Calculated properties

1. Sc3Pd2Al4 in P-6: PBEsol E_form -0.8 eV per atom
2. ordered Hf0.5Ti2.5Fe2Cu in I4/mmm: r2SCAN E_form -0.1 eV per atom
3. Pb2SiGe2 in Cm: PET-OMAD-S (machine-learned potential) E_form 0.3 eV per atom
4. Y6ScInN8 in P2/m: optB88-vdW (remark: doubtful: it includes the strain energy of another functional's geometry) E_form -1.9 eV per atom
5. YRhH6 in R-3m: SevenNet-0 (machine-learned potential) E_form -0.4 eV per atom
6. Ag5Ni in Cmmm: AM05 (remark: doubtful: it includes the strain energy of another functional's geometry) E_form 0.1 eV per atom
7. CuSn6TeSe in P-6: rMS-RPBEl (remark: doubtful: it includes the strain energy of another functional's geometry) E_form 0.0 eV per atom
8. SrO4 in P2/m: r2SCAN+D3(BJ) E_form -1.0 eV per atom
9. Ge7C in Pmm2: OFR2 (remark: doubtful: it includes the strain energy of another functional's geometry) E_form 0.2 eV per atom
10. NiCu3Co4 in Immm: r2SCAN E_form 0.1 eV per atom
11. AgTi in Fd-3m: rev-vdW-DF2 (remark: doubtful: it includes the strain energy of another functional's geometry) E_form 0.2 eV per atom [experiment: AgTi (P4/nmm): formation enthalpy = -3.199 kJ/mol, or -0.01658 eV/atom (powder, direct synthesis calorimetry)]
12. ordered MgS0.25Se0.5Te0.25 in I-42m: r2SCAN E_form -1.4 eV per atom
13. BaCa2CuSi2O8 in P-3m1: BLYP (remark: doubtful: it includes the strain energy of another functional's geometry) E_form -2.7 eV per atom
14. Fe3Si in Fm-3m, spins ferromagnetic: PBEsol E_form -0.4 eV per atom [experiment: Fe3Si (Fm-3m): formation enthalpy = -93.8 kJ/mol (298 K)]
15. TaCd2N3 in C2/m: PBEsol E_form -0.2 eV per atom
16. Zn6AgBa in P4/mmm: HSE06 (remark: doubtful: it includes the strain energy of another functional's geometry) E_form -0.1 eV per atom
17. VNb2Ta2C5 in R3m: rMS-RPBEl (remark: doubtful: it includes the strain energy of another functional's geometry) E_form -0.5 eV per atom
18. ordered ScZr0.5Ti0.5Co2 in P4/mmm: r2SCAN+rVV10 (remark: doubtful) E_form -0.4 eV per atom
19. Re3Se2Te4 in P-6m2: r2SCAN+rVV10 E_form 0.1 eV per atom
20. Ru2SrGe2 in I4/mmm: r2SCAN E_form -0.5 eV per atom
21. AlFe14Ge in Cmmm: PBEsol E_form -0.1 eV per atom
22. Rh5RuTi2 in I4/mmm: PBEsol E_form -0.6 eV per atom
23. Zn2Pb2SbPAs2 in P1: PBEsol E_form 0.1 eV per atom
24. Al4Cr in I4/m, spins ferromagnetic: LDA (remark: doubtful: it includes the strain energy of another functional's geometry) E_form -0.1 eV per atom [experiment: Al4Cr (ε): formation enthalpy = -85.9 kJ/mol]